T1-phase NaNbO$_3$ | PBE (remark: doubtful: it includes the strain energy of another functional's geometry) | enthalpy of formation -2.5 eV/atom [expt.: NaNbO3 (orthorhombic perovskite, Pbcm): formation enthalpy = -1299 kJ/mol (powder, 298 K, oxide melt solution calorimetry with thermochemical cycle)]
BiSi$_2$NbO$_8$ (I-4m2, tetragonal) | PBEsol | theoretical lowest direct band-gap energy E$_{dir}$ 1.002 eV
Co-Al compound CoAl (R-3m, rhombohedral), collinear AFM, moments changing sign from one (11-20) plane to the next | PBE | D(E) averaged from about 0.4 eV below to about 0.4 eV above E$_F$ 1.060 states/eV per atom | maximum spin magnetic moment on a single atom 0.001 μB
PdPt3Te4 (Cm), +2% biaxial strain in the (010) plane, other dimensions held | PBE+D3(BJ) | D(E) averaged from about 0.2 eV below to about 0.2 eV above E$_F$ 0.513 states/eV per atom | E$_{strained}$ − E$_{unstrained}$ 8.215 meV atom⁻¹ | average in-plane stress (tensile positive) 2.752 GPa
Sc-Ir-Co compound ScIrCo (Pnma, orthorhombic) | PBE | magnetic moment per atom 0.5 μ_B/atom
platinum palladium silicide (PtPd$_3$Si$_4$) (Pm, monoclinic) | PBE | atomic volume 15 A^3/atom
ordered CdSe$_{0.5}$S$_{0.25}$Te$_{0.25}$ (Pmm2, orthorhombic), ε_[100] = +1.5%, uniaxial | PBE | atomic volume 30 A^3/atom
ordered Sn$_{0.75}$Si$_{0.25}$O$_2$ (Cmmm, orthorhombic), ε = +3% along [001], all other strain components zero | GLLB-SC | orientationally averaged effective hole mass (harmonic average) 2.409 m_e
tungsten vanadium silicide (W$_3$VSi$_8$) (P2/m, monoclinic) | PET-OMAD-S (machine-learned potential) | frequency of the lowest Γ-point optical mode (negative values denote imaginary frequencies) 135.5 cm-1
ordered Hf$_{0.75}$Zr$_{0.25}$S$_{1.75}$Se$_{0.25}$ (Cm, monoclinic), ε_[010] = -2.4%, uniaxial | PET-OMat-S+D3(BJ) (machine-learned potential) | atomic volume 22 A^3/atom
LiMgAuSn (F-43m) | vdW-DF-cx | bulk modulus K 67 GPa
tungsten molybdenum oxide (W$_2$MoO$_9$) (Cmmm, orthorhombic), ε = +1.5% along [001], all other strain components zero | MACE-MPA-0 (machine-learned potential) | E$_{strained}$ − E$_{unstrained}$ 5.281 meV atom⁻¹ | σ (uniaxial, tension positive) 7.051 GPa